Computed values

Crystal & Space group & Case & observed & Functional & Remark & Result \\
\hline
Sn3PbSe4 & Pm-3m & - & - & B3LYP & doubtful: it includes the strain energy of another functional's geometry & energy of mixing from PbSe and SnSe in the Fm-3m structure 1.857 meV/atom \\
Sb2 Th1 (100) surface & No. 129 & 10.9 Å slab & - & DFT (PBEsol) & - & work function 4.1 eV \\
CdO & Fm-3m & (110) surface, 15.2 Å film & bulk CdO (Fm-3m): optical gap = 2.5 eV (direct) & LDA (VWN) & - & calculated band gap 0.0 eV \\
Co2 Ni1 Pt3 (100) surface & No. 12 & 6.5 Å slab & - & SevenNet-0 (machine-learned potential) & - & surface energy 1.7 J/m2 \\
N4 Nb3 Ta1 & No. 187 & - & - & DFT (PBE) & - & density of states within about 0.2 eV of the Fermi level 0.198 states/eV per atom \\
Au5 Sb1 & No. 155 & neutral antisite antimony on the gold sublattice (next to 9 Au and 3 Sb), antimony-rich, 24 atoms/cell & - & DFT (PBE) & doubtful: it includes the strain energy of another functional's geometry & defect formation energy 1.3 eV \\
Sc2GaN3 & P-3m1 & - & - & DFT (PBE) & - & energy of formation -1.2 eV/atom \\
orthorhombic WP$_2$ & - & - & volume = 14.64 Å³/atom (diffraction) & PET-OMAD-S (machine-learned potential) & - & volume 15 Å³/atom \\
Ca7 Sr1 & No. 187 & - & - & DFT (PBEsol) & - & volume 42 Å³/atom \\
Ga1 Se1 & - & neutral vacancy on the gallium sublattice in a sheet, supercell of 32 atoms & - & HSE06 hybrid DFT & - & calculated widest gap near the Fermi level 1.585 eV; net spin moment of the cell 1 μB; largest spin moment on one atom 0.144 μB \\
Mn1 O1 & - & (001)-cut slab, around 11 angstroms thick, outermost manganese swapped out for magnesium & - & DFT (PBEsol) & - & density of states within about 0.2 eV of the Fermi level 0.315 states/eV per atom; spin polarisation near the Fermi level 37.47 %; largest spin moment on one atom 4.218 μB \\
ScAlN2 & P4/mmm & (110) surface, 10.7 Å film & - & HSE06 hybrid DFT & - & calculated smallest direct gap 2.490 eV \\
As1 Mg1 Na1 & No. 129 & substitutional germanium on the arsenic site, substituted fraction x = 1/8 & - & DFT (PBEsol) & - & calculated widest gap near the Fermi level 0.537 eV; calculated gap between filled and empty levels 0.000 eV \\
Ag1 Al2 Cu1 S2 Se2 & No. 1 & - & - & DFT-LDA & - & mean electron mass 0.17 m_e \\
Ge1 Sn1 (001) surface & No. 51 & 18.5 Å layer with hydrogen surface passivation & - & DFT (PBE) & - & work function 4.4 eV \\
Janus SnSSe & - & two-dimensional (2D) nanosheet, 2 monolayers & - & HSE06 hybrid DFT & doubtful & electron affinity 5.4 eV \\
rutile GeO$_2$ & No. 136 & neutral fluorine interstitial, germanium-rich, 24 atoms/cell & - & DFT (PBE) & - & defect formation energy 3.2 eV \\
Cr1 Pt1 Sb2 & - & (10-10)-cut slab, around 7 angstroms thick, outermost antimony swapped out for phosphorus & - & DFT (PBEsol) & - & mean distance to the nearest neighbour 2.550 Å; height between the outermost atoms 4.776 Å; distance from a replaced site to the nearest atom of the rest of the film 2.505 Å \\
As1 Ga2 Sb1 & No. 25 & neutral vacancy on the antimony sublattice (site 2 of 2), supercell of 24 atoms & - & DFT (PBE) & - & mean outward shift of the defect site's first shell of neighbours -0.210 Å; largest shift of a host atom 0.716 Å \\
InSb3SeTe5 & Pm & sheet, 1 layer & - & SevenNet-0+D3(BJ) (machine-learned potential) & - & energy of formation -0.1 eV/atom \\
1T-TiSe2 & P-3m1 & sheet, 1 layer & - & vdW-DF & doubtful: it includes the strain energy of another functional's geometry & energy of formation -1.1 eV/atom \\
fcc Pd & - & - & volume = 14.75 Å³/atom (diffraction) & DFT (PBEsol) & - & volume 15 Å³/atom \\
Al2 As2 Ga1 In1 Sb2 & No. 42 & - & - & HSE06 hybrid DFT & - & calculated band gap 1.0 eV \\
NaHg & Cmcm & Cd substituting for Na (14-fold site), 12.5% Cd & - & DFT (PBE) & - & density of states within about 0.4 eV of the Fermi level 0.384 states/eV per atom \\
Cu1 In2 P1 S2 (100) surface & No. 119 & 8.0 Å slab & - & HSE06 hybrid DFT & - & electron affinity 4.3 eV \\
geversite (PtSb$_2$) & - & (111) slab, 3.7 Å slab & - & r2SCAN meta-GGA & - & work function 4.3 eV \\
C2 Si1 Sn1 (11-20) surface & No. 186 & 6.7 Å slab & - & RPBE & doubtful: it includes the strain energy of another functional's geometry & surface energy 1.6 J/m2 \\
Al3 B1 N4 & - & two-dimensional (2D) nanosheet & - & DFT (PBEsol) & doubtful: it includes the strain energy of another functional's geometry & energy of mixing from BN and AlN as such sheets 192.9 meV/atom \\
FeB-type TiSi (100) surface & - & 9.6 Å slab & - & DFT (PBEsol) & - & work function 2.7 eV \\
Ge3 Sn1 & No. 156 & - & - & PBEsol+D3(BJ) & doubtful: it includes the strain energy of another functional's geometry & energy of formation 0.1 eV/atom \\
Co3 F8 Li4 O1 & No. 8 & neutral vacancy on the fluorine sublattice (site 6 of 8), supercell of 48 atoms & - & PBE0 & - & calculated widest gap near the Fermi level 3.037 eV; calculated gap between filled and empty levels 3.037 eV; net spin moment of the cell 26 μB; largest spin moment on one atom 2.660 μB \\
Cd2I3Cl & R-3m & sheet, 3 layers & - & r²SCAN+D3(BJ) & - & ionization energy 6.6 eV \\